Benchmark for C6H8Mn3O10P2 (P21/c)

Volume. Calculations give 11.57 Å³/atom with r2SCAN+rVV10. Measurements give 11.73 Å³/atom (293 K, diffraction).